Calculated properties

beta-GaSe (space group P63/mmc) was studied in HSE06+D3, where its theoretical band gap equals 1.76 eV. When GaSe (P63/mmc) is measured, the band gap is 2.0 eV.